Relaxed structures from a DFT study of Cu on Zr's site in ZrO2 (Pca21)

They can include metastable forms and reference structures, such as a clean host or a free molecule. Learned potentials proposed many of the starting structures, and made any amorphous part.

A periodic cell (CuO64Zr31, charge +1, net moment 2 μB), relaxed in HSE06 with forces of up to 0.33 eV/Å left:
96
Lattice="10.5722 0 0 5.2861 -10.1442 0 5.2861 0 -10.1948" pbc="T T T"
Zr 16.01 -8.941 -10.19
Zr 10.724 -3.894 -10.187
Zr 16.002 -3.839 -10.186
Zr 18.51 -6.196 -10.092
Zr 13.412 -6.122 -10.145
Cu 10.978 -9.128 -9.828
O 20.023 -9.974 -8.984
O 14.684 -9.968 -8.931
O 11.98 -5.247 -8.889
O 17.256 -5.205 -8.873
O 9.332 -4.87 -8.902
O 14.622 -4.875 -8.903
O 6.778 -0.203 -8.851
O 12.039 -0.131 -8.924
O 8.686 -7.269 -8.457
O 16.603 -7.87 -8.442
O 13.921 -7.27 -8.411
O 6 -2.857 -8.37
O 11.291 -2.857 -8.416
O 8.646 -2.183 -8.387
O 13.924 -2.176 -8.353
O 11.283 -8.011 -8.251
Zr 18.372 -8.94 -7.678
Zr 13.088 -8.937 -7.587
Zr 15.674 -6.253 -7.605
Zr 10.386 -6.246 -7.622
Zr 7.769 -3.837 -7.604
Zr 13.026 -3.849 -7.606
Zr 5.126 -1.179 -7.639
Zr 10.417 -1.186 -7.649
O 9.135 -9.962 -6.396
O 14.44 -9.979 -6.376
O 6.463 -5.236 -6.35
O 9.104 -4.923 -6.358
O 14.391 -4.898 -6.351
O 11.79 -0.174 -6.384
O 11.747 -5.235 -6.336
O 6.505 -0.175 -6.342
O 7.205 -7.928 -5.914
O 15.116 -7.286 -5.862
O 9.845 -2.225 -5.869
O 12.51 -7.938 -5.793
O 9.835 -7.279 -5.832
O 7.202 -2.862 -5.823
O 12.474 -2.863 -5.83
O 4.554 -2.192 -5.833
Zr 10.736 -8.958 -5.101
Zr 16.023 -8.966 -5.128
Zr 8.077 -6.287 -5.087
Zr 13.366 -6.248 -5.056
Zr 5.438 -3.862 -5.1
Zr 8.101 -1.18 -5.085
Zr 13.379 -1.192 -5.119
Zr 10.716 -3.869 -5.046
O 14.66 -9.961 -3.856
O 9.338 -9.971 -3.833
O 6.712 -5.237 -3.816
O 12.017 -5.25 -3.783
O 9.358 -4.927 -3.807
O 14.66 -4.88 -3.81
O 6.707 -0.186 -3.814
O 11.997 -0.19 -3.834
O 6.065 -7.918 -3.4
O 11.275 -7.929 -3.293
O 8.621 -7.3 -3.271
O 6.002 -2.861 -3.292
O 3.344 -2.213 -3.295
O 8.669 -2.228 -3.33
O 14.003 -7.283 -3.248
O 11.295 -2.88 -3.246
Zr 7.732 -9.032 -2.603
Zr 13.047 -8.968 -2.563
Zr 5.2 -6.238 -2.64
Zr 5.109 -1.189 -2.557
Zr 10.377 -6.276 -2.543
Zr 7.763 -3.851 -2.547
Zr 13.042 -3.892 -2.522
Zr 10.388 -1.138 -2.497
O 14.249 -10.119 -1.401
O 9.083 -9.955 -1.272
O 6.505 -5.222 -1.274
O 9.132 -4.855 -1.253
O 6.397 -0.14 -1.262
O 11.719 -5.251 -1.231
O 3.855 -5.145 -1.244
O 1.221 -0.179 -1.24
O 5.441 -7.584 -0.788
O 9.716 -7.305 -0.751
O 4.527 -2.26 -0.785
O 12.568 -7.906 -0.749
O 6.88 -7.796 -0.745
O 1.946 -2.918 -0.71
O 7.195 -2.854 -0.75
O 9.855 -2.202 -0.728
Zr 2.803 -1.191 -0.016
Zr 8.083 -1.169 -0.012

A periodic cell (CuO64Zr31, net moment 1 μB), relaxed in HSE06 with forces of up to 0.14 eV/Å left:
96
Lattice="10.5722 0 0 5.2861 -10.1442 0 5.2861 0 -10.1948" pbc="T T T"
Zr 16.019 -8.961 -10.184
Zr 13.372 -6.263 -10.162
Zr 10.737 -3.886 -10.192
Zr 16.004 -3.878 -10.18
Zr 18.612 -6.241 -10.126
Cu 10.982 -8.968 -9.923
O 20.014 -9.943 -8.998
O 14.681 -9.967 -8.929
O 12.019 -5.235 -8.893
O 17.298 -5.221 -8.889
O 9.374 -4.878 -8.91
O 14.658 -4.886 -8.894
O 6.754 -0.125 -8.905
O 12.043 -0.148 -8.925
O 16.606 -7.904 -8.413
O 13.952 -7.264 -8.372
O 11.299 -2.853 -8.411
O 6.015 -2.832 -8.395
O 8.639 -2.172 -8.383
O 13.942 -2.179 -8.382
O 11.3 -7.926 -8.295
O 8.647 -7.224 -8.342
Zr 18.375 -8.937 -7.672
Zr 10.426 -1.18 -7.651
Zr 5.119 -1.146 -7.678
Zr 13.083 -8.933 -7.613
Zr 10.4 -6.226 -7.603
Zr 15.704 -6.248 -7.617
Zr 13.056 -3.858 -7.626
Zr 7.769 -3.846 -7.624
O 9.144 -9.952 -6.395
O 14.442 -9.964 -6.384
O 6.476 -5.222 -6.351
O 9.118 -4.897 -6.354
O 14.404 -4.89 -6.353
O 6.503 -0.166 -6.377
O 11.792 -0.166 -6.377
O 11.767 -5.221 -6.337
O 7.215 -7.927 -5.864
O 9.856 -2.209 -5.87
O 12.512 -7.932 -5.813
O 9.858 -7.263 -5.799
O 15.141 -7.27 -5.831
O 7.207 -2.857 -5.838
O 12.493 -2.844 -5.839
O 4.563 -2.184 -5.846
Zr 10.736 -8.959 -5.094
Zr 16.039 -8.959 -5.106
Zr 8.091 -6.27 -5.075
Zr 13.375 -6.244 -5.075
Zr 10.735 -3.857 -5.054
Zr 5.441 -3.849 -5.096
Zr 8.107 -1.181 -5.104
Zr 13.382 -1.169 -5.099
O 14.66 -9.967 -3.861
O 9.365 -9.974 -3.832
O 6.725 -5.24 -3.805
O 12.026 -5.242 -3.791
O 9.376 -4.915 -3.808
O 14.666 -4.891 -3.816
O 6.723 -0.188 -3.83
O 12.006 -0.161 -3.813
O 8.664 -2.245 -3.35
O 6.014 -7.921 -3.318
O 11.283 -7.941 -3.288
O 13.962 -7.275 -3.261
O 6.001 -2.866 -3.29
O 11.296 -2.868 -3.267
O 3.353 -2.213 -3.3
O 8.623 -7.283 -3.246
Zr 13.054 -8.98 -2.567
Zr 5.147 -6.241 -2.611
Zr 5.109 -1.183 -2.556
Zr 7.709 -8.966 -2.49
Zr 10.393 -6.274 -2.537
Zr 7.776 -3.87 -2.543
Zr 13.047 -3.879 -2.519
Zr 10.397 -1.149 -2.509
O 14.267 -10.135 -1.408
O 9.113 -9.981 -1.275
O 3.837 -5.023 -1.261
O 9.098 -4.919 -1.255
O 6.423 -0.149 -1.271
O 6.449 -5.295 -1.243
O 11.745 -5.253 -1.241
O 1.199 -0.203 -1.243
O 7.197 -2.872 -0.762
O 4.536 -2.245 -0.772
O 9.842 -2.246 -0.754
O 7.19 -7.964 -0.652
O 12.592 -7.933 -0.74
O 4.628 -7.511 -0.668
O 9.856 -7.288 -0.728
O 1.938 -2.899 -0.721
Zr 2.79 -1.182 -0.02
Zr 8.099 -1.173 -0.014

A periodic cell (CuO64Zr31, charge -1, net moment 2 μB), relaxed in HSE06 with forces of up to 0.14 eV/Å left:
96
Lattice="10.5722 0 0 5.2861 -10.1442 0 5.2861 0 -10.1948" pbc="T T T"
Zr 13.364 -6.261 -10.179
Zr 18.697 -6.31 -10.169
Cu 10.881 -8.803 -9.948
O 19.969 -9.894 -8.998
O 14.645 -9.97 -8.934
O 12.007 -5.239 -8.899
O 17.296 -5.248 -8.907
O 9.365 -4.864 -8.9
O 14.649 -4.886 -8.904
O 12.01 -0.167 -8.94
O 6.709 -0.108 -8.938
O 16.575 -7.937 -8.386
O 13.934 -7.267 -8.373
O 11.294 -2.86 -8.393
O 6.005 -2.843 -8.394
O 8.623 -2.176 -8.374
O 13.935 -2.158 -8.368
O 11.288 -7.921 -8.269
O 8.635 -7.228 -8.325
Zr 18.356 -8.956 -7.682
Zr 10.406 -1.183 -7.666
Zr 5.124 -1.129 -7.703
Zr 13.071 -8.959 -7.642
Zr 15.701 -6.252 -7.638
Zr 10.387 -6.2 -7.609
Zr 7.753 -3.871 -7.641
Zr 13.055 -3.863 -7.637
O 9.151 -9.954 -6.403
O 14.439 -9.97 -6.388
O 6.476 -5.238 -6.357
O 14.41 -4.894 -6.355
O 6.509 -0.177 -6.387
O 11.795 -0.176 -6.401
O 11.772 -5.22 -6.35
O 9.116 -4.891 -6.35
O 9.87 -2.203 -5.86
O 7.225 -7.943 -5.846
O 12.512 -7.94 -5.823
O 9.865 -7.255 -5.795
O 15.148 -7.276 -5.838
O 7.213 -2.876 -5.828
O 12.502 -2.862 -5.832
O 4.58 -2.194 -5.847
Zr 10.745 -8.957 -5.105
Zr 16.04 -8.971 -5.117
Zr 8.085 -6.271 -5.068
Zr 13.396 -6.259 -5.07
Zr 5.443 -3.877 -5.077
Zr 10.735 -3.866 -5.059
Zr 8.11 -1.197 -5.103
Zr 13.4 -1.179 -5.114
O 14.663 -9.973 -3.862
O 12.011 -0.17 -3.857
O 9.366 -9.979 -3.84
O 6.737 -5.245 -3.803
O 12.026 -5.249 -3.812
O 9.383 -4.922 -3.809
O 14.676 -4.926 -3.795
O 6.726 -0.187 -3.837
O 11.274 -7.952 -3.291
O 6 -7.948 -3.307
O 13.932 -7.288 -3.263
O 6.001 -2.87 -3.279
O 11.297 -2.881 -3.264
O 3.36 -2.221 -3.305
O 8.661 -2.245 -3.34
O 8.62 -7.287 -3.246
Zr 5.111 -1.186 -2.558
Zr 7.706 -8.992 -2.506
Zr 13.054 -8.988 -2.549
Zr 5.129 -6.321 -2.482
Zr 10.398 -6.28 -2.54
Zr 7.772 -3.883 -2.545
Zr 13.057 -3.9 -2.53
Zr 10.413 -1.155 -2.515
O 14.296 -10.123 -1.401
O 9.137 -9.965 -1.281
O 11.772 -5.271 -1.269
O 6.492 -5.248 -1.255
O 9.123 -4.911 -1.263
O 1.267 -0.264 -1.315
O 6.439 -0.173 -1.281
O 3.851 -4.946 -1.25
O 4.545 -2.216 -0.753
O 7.175 -7.958 -0.679
O 12.491 -7.959 -0.733
O 4.595 -7.332 -0.654
O 9.831 -7.278 -0.726
O 1.946 -2.914 -0.716
O 7.204 -2.865 -0.747
O 9.856 -2.243 -0.738
Zr 10.725 -8.964 -0.01
Zr 5.45 -3.88 -0.001
Zr 10.745 -3.901 0
Zr 2.768 -1.163 -0.031
Zr 8.106 -1.167 -0.023

A periodic cell (CuO64Zr31, charge -2, net moment 1 μB), relaxed in HSE06:
96
Lattice="10.5722 0 0 5.2861 -10.1442 0 5.2861 0 -10.1948" pbc="T T T"
Zr 18.702 -6.302 -10.179
Zr 16.033 -3.902 -10.19
Cu 10.808 -8.773 -10.011
O 19.912 -9.907 -8.991
O 11.988 -0.182 -8.951
O 14.637 -9.973 -8.943
O 17.287 -5.252 -8.902
O 12.007 -5.248 -8.905
O 9.357 -4.864 -8.911
O 14.649 -4.887 -8.905
O 6.698 -0.112 -8.95
O 16.572 -7.947 -8.385
O 13.934 -7.271 -8.385
O 11.293 -2.869 -8.391
O 6.005 -2.841 -8.396
O 8.63 -2.185 -8.365
O 13.938 -2.175 -8.378
O 8.633 -7.229 -8.327
O 11.311 -7.906 -8.029
Zr 18.357 -8.965 -7.703
Zr 10.397 -1.181 -7.676
Zr 5.126 -1.104 -7.731
Zr 13.033 -8.948 -7.642
Zr 15.699 -6.256 -7.645
Zr 10.394 -6.228 -7.59
Zr 7.754 -3.877 -7.646
Zr 13.059 -3.874 -7.643
O 14.447 -9.971 -6.398
O 9.163 -9.943 -6.409
O 6.473 -5.237 -6.359
O 14.416 -4.89 -6.36
O 6.514 -0.195 -6.384
O 11.805 -0.18 -6.42
O 11.785 -5.232 -6.341
O 9.116 -4.886 -6.345
O 7.235 -7.944 -5.852
O 4.582 -2.191 -5.853
O 9.876 -2.201 -5.856
O 15.16 -7.267 -5.841
O 7.219 -2.877 -5.827
O 12.507 -2.862 -5.835
O 12.574 -7.997 -5.689
O 9.874 -7.229 -5.727
Zr 16.044 -8.972 -5.137
Zr 10.761 -8.948 -5.111
Zr 8.081 -6.272 -5.064
Zr 13.405 -6.26 -5.062
Zr 5.445 -3.871 -5.085
Zr 10.739 -3.87 -5.064
Zr 8.111 -1.19 -5.112
Zr 13.409 -1.175 -5.127
O 14.667 -9.967 -3.872
O 12.011 -0.154 -3.89
O 9.372 -9.98 -3.847
O 6.747 -5.233 -3.804
O 12.028 -5.249 -3.805
O 9.387 -4.913 -3.804
O 14.677 -4.923 -3.8
O 6.726 -0.196 -3.831
O 11.258 -7.968 -3.254
O 5.994 -7.946 -3.318
O 5.997 -2.865 -3.282
O 11.295 -2.881 -3.271
O 3.358 -2.217 -3.313
O 8.659 -2.248 -3.35
O 8.614 -7.274 -3.235
O 13.926 -7.273 -3.243
Zr 13.051 -8.984 -2.557
Zr 5.112 -1.178 -2.56
Zr 7.703 -8.985 -2.51
Zr 5.118 -6.324 -2.471
Zr 10.395 -6.28 -2.539
Zr 7.772 -3.88 -2.545
Zr 13.055 -3.889 -2.526
Zr 10.414 -1.157 -2.524
O 14.294 -10.136 -1.418
O 1.343 -0.356 -1.385
O 9.152 -9.942 -1.282
O 11.77 -5.274 -1.268
O 6.481 -5.241 -1.255
O 3.847 -4.912 -1.259
O 9.116 -4.913 -1.264
O 6.443 -0.173 -1.285
O 4.547 -2.205 -0.754
O 7.168 -7.951 -0.713
O 12.495 -7.97 -0.723
O 4.554 -7.285 -0.689
O 9.844 -7.267 -0.718
O 1.953 -2.934 -0.697
O 7.202 -2.864 -0.75
O 9.862 -2.242 -0.741
Zr 10.722 -8.965 -0.015
Zr 8.067 -6.283 0
Zr 5.44 -3.877 0.001
Zr 2.762 -1.152 -0.029
Zr 8.102 -1.165 -0.024

A periodic cell (CuO64Zr31, charge -3), relaxed in HSE06 with forces of up to 0.12 eV/Å left:
96
Lattice="10.5722 0 0 5.2861 -10.1442 0 5.2861 0 -10.1948" pbc="T T T"
Zr 16.032 -3.904 -10.18
Zr 13.395 -1.161 -10.191
Cu 10.907 -8.14 -9.827
O 11.941 -0.212 -8.95
O 14.626 -9.984 -8.942
O 19.801 -10.023 -8.884
O 11.997 -5.273 -8.908
O 17.278 -5.27 -8.912
O 9.352 -4.896 -8.936
O 14.651 -4.919 -8.915
O 6.769 -0.282 -8.823
O 16.555 -7.977 -8.372
O 13.902 -7.302 -8.403
O 5.99 -2.891 -8.368
O 11.291 -2.896 -8.38
O 13.945 -2.262 -8.387
O 8.665 -2.242 -8.37
O 8.611 -7.241 -8.336
O 11.255 -8.006 -7.933
Zr 18.359 -9.001 -7.709
Zr 15.692 -6.282 -7.659
Zr 7.744 -3.894 -7.659
Zr 10.39 -1.202 -7.683
Zr 5.118 -1.115 -7.714
Zr 13.026 -9.003 -7.637
Zr 10.374 -6.251 -7.595
Zr 13.054 -3.902 -7.646
O 14.44 -9.996 -6.394
O 9.163 -9.946 -6.364
O 6.47 -5.258 -6.37
O 9.118 -4.9 -6.365
O 14.418 -4.908 -6.378
O 11.806 -0.199 -6.419
O 11.775 -5.253 -6.344
O 6.503 -0.217 -6.324
O 7.237 -7.959 -5.853
O 15.152 -7.279 -5.86
O 7.228 -2.889 -5.827
O 12.512 -2.88 -5.822
O 4.576 -2.204 -5.842
O 9.876 -2.209 -5.844
O 12.572 -8.006 -5.694
O 9.873 -7.227 -5.728
Zr 16.049 -8.974 -5.143
Zr 10.762 -8.949 -5.101
Zr 8.083 -6.287 -5.074
Zr 13.39 -6.268 -5.085
Zr 5.451 -3.875 -5.104
Zr 10.739 -3.874 -5.069
Zr 8.107 -1.195 -5.09
Zr 13.408 -1.182 -5.114
O 14.678 -9.961 -3.861
O 12.005 -0.157 -3.893
O 9.385 -9.987 -3.833
O 6.754 -5.216 -3.824
O 12.02 -5.245 -3.813
O 9.383 -4.902 -3.817
O 14.664 -4.903 -3.832
O 6.745 -0.183 -3.802
O 6.01 -7.921 -3.365
O 8.65 -7.273 -3.278
O 13.918 -7.268 -3.302
O 5.994 -2.856 -3.294
O 11.283 -2.87 -3.268
O 3.353 -2.202 -3.295
O 8.655 -2.238 -3.334
O 11.273 -7.962 -3.248
Zr 10.403 -6.276 -2.55
Zr 7.717 -8.974 -2.526
Zr 13.074 -8.967 -2.532
Zr 5.109 -6.289 -2.533
Zr 7.766 -3.87 -2.546
Zr 13.042 -3.872 -2.535
Zr 5.124 -1.169 -2.543
Zr 10.422 -1.136 -2.491
O 1.378 -0.354 -1.391
O 8.999 -0.005 -1.407
O 9.166 -9.922 -1.277
O 11.786 -5.268 -1.277
O 6.471 -5.224 -1.273
O 9.128 -4.894 -1.281
O 3.848 -4.834 -1.281
O 6.447 -0.165 -1.276
O 7.287 -7.863 -0.862
O 4.456 -7.214 -0.868
O 12.495 -7.974 -0.708
O 9.893 -7.235 -0.713
O 1.942 -2.929 -0.688
O 7.198 -2.867 -0.746
O 4.56 -2.181 -0.741
O 9.87 -2.239 -0.724
Zr 10.715 -8.962 -0.016
Zr 8.084 -6.266 -0.019
Zr 13.412 -6.277 -0.021
Zr 5.432 -3.87 -0.012
Zr 2.75 -1.143 -0.021

A periodic cell (CuO64Zr31, charge +5), relaxed in HSE06 with forces of up to 0.16 eV/Å left:
96
Lattice="10.5722 0 0 5.2861 -10.1442 0 5.2861 0 -10.1948" pbc="T T T"
Cu 10.614 -10.064 -10.176
Zr 16.05 -8.943 -10.175
Zr 10.73 -3.936 -10.173
Zr 16.052 -3.84 -10.174
Zr 8.18 -1.219 -10.168
Zr 18.515 -6.217 -10.051
Zr 13.516 -6.072 -10.098
Zr 13.295 -1.25 -10.123
O 19.965 -10.054 -8.887
O 14.718 -9.976 -8.893
O 17.247 -5.202 -8.856
O 14.632 -4.878 -8.864
O 9.27 -4.812 -8.871
O 6.664 -0.071 -8.939
O 12.039 -0.127 -8.879
O 11.912 -5.361 -8.847
O 16.661 -7.83 -8.457
O 8.864 -7.32 -8.452
O 13.869 -7.321 -8.423
O 11.273 -2.888 -8.408
O 6.001 -2.83 -8.371
O 13.897 -2.221 -8.329
O 8.622 -2.113 -8.312
Zr 13.214 -9.037 -7.57
Zr 18.357 -8.907 -7.615
Zr 15.679 -6.257 -7.555
Zr 13.005 -3.872 -7.565
Zr 7.721 -3.8 -7.607
Zr 10.463 -1.212 -7.592
Zr 10.281 -6.047 -7.499
Zr 5.109 -1.229 -7.54
O 9.142 -9.951 -6.364
O 6.532 -0.149 -6.378
O 14.452 -9.974 -6.321
O 6.45 -5.219 -6.335
O 11.723 -5.177 -6.276
O 9.096 -4.865 -6.326
O 14.362 -4.927 -6.328
O 11.791 -0.134 -6.345
O 12.379 -7.844 -6.071
O 7.168 -7.892 -5.876
O 9.797 -7.273 -5.868
O 15.073 -7.317 -5.849
O 7.178 -2.837 -5.811
O 12.461 -2.825 -5.832
O 4.54 -2.195 -5.796
O 9.854 -2.188 -5.79
Zr 10.746 -8.938 -5.113
Zr 16.025 -8.949 -5.063
Zr 8.079 -6.274 -5.052
Zr 13.316 -6.265 -5.068
Zr 5.436 -3.86 -5.072
Zr 8.085 -1.197 -5.053
Zr 13.371 -1.186 -5.087
Zr 10.729 -3.834 -4.986
O 9.36 -9.954 -3.822
O 14.643 -9.961 -3.778
O 6.718 -5.226 -3.811
O 12.033 -5.232 -3.751
O 9.365 -4.926 -3.777
O 14.64 -4.86 -3.807
O 6.709 -0.159 -3.816
O 12.001 -0.185 -3.806
O 11.374 -7.888 -3.366
O 6.094 -7.925 -3.295
O 8.678 -7.31 -3.285
O 14.018 -7.299 -3.294
O 6.031 -2.87 -3.258
O 3.363 -2.194 -3.258
O 8.683 -2.224 -3.269
O 11.329 -2.88 -3.21
Zr 5.185 -6.193 -2.708
Zr 7.847 -9.028 -2.643
Zr 10.407 -1.195 -2.585
Zr 13.044 -8.946 -2.543
Zr 10.436 -6.25 -2.525
Zr 7.784 -3.878 -2.532
Zr 13.086 -3.89 -2.489
Zr 5.131 -1.2 -2.547
O 9.137 -9.949 -1.251
O 1.276 -0.215 -1.263
O 14.49 -9.996 -1.194
O 6.544 -5.343 -1.239
O 11.774 -5.25 -1.211
O 3.894 -5.139 -1.218
O 9.209 -4.807 -1.235
O 6.512 -0.178 -1.246
O 12.539 -7.899 -0.771
O 4.865 -7.381 -0.777
O 9.73 -7.298 -0.756
O 4.566 -2.263 -0.751
O 1.979 -2.91 -0.665
O 7.217 -2.944 -0.702
O 9.899 -2.114 -0.672
O 6.971 -7.851 -0.612
O 5.798 -7.826 -0.054

A periodic cell (CuO64Zr31, charge +5), relaxed in HSE06 with forces of up to 0.43 eV/Å left:
96
Lattice="10.5722 0 0 5.2861 -10.1442 0 5.2861 0 -10.1948" pbc="T T T"
Cu 10.596 -10.051 -10.189
Zr 16.019 -8.923 -10.165
Zr 10.742 -3.927 -10.18
Zr 8.16 -1.225 -10.168
Zr 18.603 -6.247 -10.078
Zr 13.494 -6.084 -10.112
Zr 16.12 -3.991 -10.136
Zr 13.222 -1.204 -10.078
O 19.947 -10.066 -8.9
O 14.699 -9.986 -8.897
O 17.305 -5.244 -8.86
O 14.656 -4.91 -8.854
O 9.312 -4.819 -8.869
O 6.645 -0.084 -8.948
O 12.005 -0.116 -8.857
O 11.942 -5.325 -8.844
O 16.635 -7.848 -8.434
O 8.864 -7.32 -8.428
O 13.868 -7.328 -8.424
O 11.289 -2.859 -8.424
O 6.001 -2.843 -8.395
O 13.901 -2.216 -8.327
O 8.625 -2.124 -8.318
Zr 13.19 -9.033 -7.583
Zr 18.352 -8.896 -7.603
Zr 13.017 -3.87 -7.564
Zr 7.733 -3.804 -7.602
Zr 5.104 -1.236 -7.55
Zr 10.451 -1.21 -7.581
Zr 15.67 -6.273 -7.54
Zr 10.305 -6.059 -7.495
O 9.142 -9.947 -6.364
O 6.521 -0.152 -6.374
O 14.437 -9.968 -6.334
O 6.451 -5.211 -6.342
O 11.726 -5.174 -6.272
O 9.104 -4.867 -6.332
O 14.357 -4.922 -6.318
O 11.786 -0.127 -6.339
O 12.368 -7.837 -6.075
O 7.163 -7.874 -5.888
O 9.797 -7.267 -5.849
O 15.06 -7.312 -5.837
O 7.175 -2.837 -5.821
O 12.455 -2.816 -5.839
O 4.538 -2.192 -5.802
O 9.848 -2.174 -5.775
Zr 10.74 -8.941 -5.108
Zr 16.03 -8.933 -5.071
Zr 13.318 -6.265 -5.058
Zr 5.426 -3.861 -5.075
Zr 8.066 -1.188 -5.061
Zr 13.37 -1.179 -5.091
Zr 8.08 -6.266 -5.049
Zr 10.734 -3.827 -4.986
O 9.345 -9.939 -3.811
O 14.635 -9.937 -3.801
O 6.709 -5.223 -3.818
O 12.031 -5.223 -3.753
O 9.355 -4.914 -3.78
O 14.645 -4.867 -3.803
O 6.706 -0.152 -3.806
O 11.998 -0.172 -3.81
O 11.38 -7.882 -3.361
O 6.085 -7.913 -3.31
O 8.673 -7.302 -3.275
O 14.006 -7.29 -3.263
O 6.031 -2.857 -3.267
O 3.366 -2.193 -3.266
O 8.685 -2.207 -3.264
O 11.335 -2.869 -3.228
Zr 5.196 -6.189 -2.678
Zr 10.422 -1.167 -2.666
Zr 7.811 -9.003 -2.609
Zr 13.051 -8.942 -2.532
Zr 10.429 -6.248 -2.546
Zr 7.77 -3.873 -2.542
Zr 13.1 -3.89 -2.494
Zr 5.119 -1.189 -2.546
O 6.56 -5.279 -1.257
O 1.228 -0.284 -1.275
O 14.475 -10.109 -1.198
O 9.104 -9.952 -1.245
O 11.819 -5.312 -1.217
O 3.907 -5.085 -1.226
O 9.239 -4.772 -1.224
O 6.473 -0.158 -1.233
O 4.892 -7.365 -0.755
O 9.759 -7.274 -0.763
O 12.582 -7.94 -0.733
O 1.936 -2.92 -0.669
O 7.249 -2.897 -0.716
O 4.556 -2.258 -0.75
O 9.818 -2.276 -0.737
O 7.055 -7.837 -0.619
O 5.855 -7.801 -0.017

A periodic cell (CuO64Zr31, charge +4, net moment 1 μB), relaxed in DD-RSH-CAM with forces of up to 0.27 eV/Å left:
96
Lattice="10.5722 0 0 5.2861 -10.1442 0 5.2861 0 -10.1948" pbc="T T T"
Cu 10.614 -10.043 -10.176
Zr 16.042 -8.94 -10.159
Zr 10.726 -3.922 -10.172
Zr 16.03 -3.842 -10.171
Zr 8.158 -1.222 -10.166
Zr 13.493 -6.101 -10.102
Zr 13.311 -1.251 -10.11
Zr 18.522 -6.212 -10.049
O 19.981 -10.078 -8.87
O 14.726 -9.993 -8.882
O 17.267 -5.199 -8.852
O 14.65 -4.912 -8.862
O 9.288 -4.823 -8.871
O 6.682 -0.07 -8.946
O 12.055 -0.121 -8.876
O 11.937 -5.33 -8.84
O 16.653 -7.832 -8.457
O 8.84 -7.315 -8.444
O 13.869 -7.341 -8.425
O 11.289 -2.869 -8.423
O 6.008 -2.822 -8.387
O 13.911 -2.256 -8.349
O 8.633 -2.143 -8.338
Zr 13.206 -9.045 -7.565
Zr 18.357 -8.91 -7.61
Zr 13.004 -3.879 -7.558
Zr 7.715 -3.802 -7.604
Zr 10.458 -1.22 -7.587
Zr 15.675 -6.269 -7.548
Zr 10.265 -6.048 -7.495
Zr 5.107 -1.236 -7.532
O 6.504 -0.139 -6.367
O 9.115 -9.973 -6.348
O 14.425 -9.998 -6.314
O 6.415 -5.203 -6.331
O 11.691 -5.17 -6.271
O 14.328 -4.957 -6.325
O 9.061 -4.9 -6.327
O 11.763 -0.125 -6.338
O 12.375 -7.847 -6.07
O 17.73 -7.884 -5.893
O 9.788 -7.291 -5.875
O 15.059 -7.342 -5.862
O 7.161 -2.819 -5.839
O 12.443 -2.812 -5.849
O 4.517 -2.218 -5.818
O 9.834 -2.216 -5.817
Zr 10.736 -8.942 -5.093
Zr 13.316 -6.287 -5.053
Zr 5.434 -3.85 -5.066
Zr 13.363 -1.195 -5.072
Zr 16.022 -8.948 -5.05
Zr 8.074 -6.3 -5.03
Zr 10.724 -3.832 -4.974
Zr 8.082 -1.21 -5.038
O 9.368 -9.97 -3.799
O 14.661 -9.983 -3.772
O 6.732 -5.215 -3.807
O 12.053 -5.224 -3.75
O 9.383 -4.947 -3.776
O 14.666 -4.882 -3.814
O 12.02 -0.169 -3.801
O 6.73 -0.144 -3.807
O 11.388 -7.879 -3.38
O 6.098 -7.898 -3.324
O 8.686 -7.332 -3.294
O 14.033 -7.312 -3.291
O 6.043 -2.848 -3.288
O 3.377 -2.219 -3.279
O 8.691 -2.248 -3.297
O 11.343 -2.866 -3.239
Zr 5.205 -6.18 -2.69
Zr 7.817 -9.028 -2.602
Zr 10.399 -1.215 -2.556
Zr 13.064 -8.946 -2.524
Zr 10.436 -6.267 -2.513
Zr 7.773 -3.877 -2.509
Zr 13.094 -3.901 -2.475
Zr 5.133 -1.2 -2.529
O 6.509 -5.268 -1.251
O 1.252 -0.235 -1.274
O 9.121 -9.977 -1.246
O 14.463 -10.034 -1.184
O 11.751 -5.24 -1.208
O 3.863 -5.129 -1.227
O 9.175 -4.846 -1.233
O 6.488 -0.151 -1.243
O 12.554 -7.888 -0.773
O 9.759 -7.306 -0.761
O 4.546 -2.275 -0.768
O 7.083 -7.815 -0.676
O 4.929 -7.369 -0.747
O 1.961 -2.905 -0.683
O 7.196 -2.898 -0.724
O 9.866 -2.187 -0.71
O 5.888 -7.808 -0.051
